DFT results

1. sapphire (Al2O3), 6 GPa: PET-OMat-S (machine-learned potential) volume 8.5 Å³ per atom [measured: Al2O3 (R-3c) at ambient pressure: volume = 8.50 Å³/atom (diffraction)]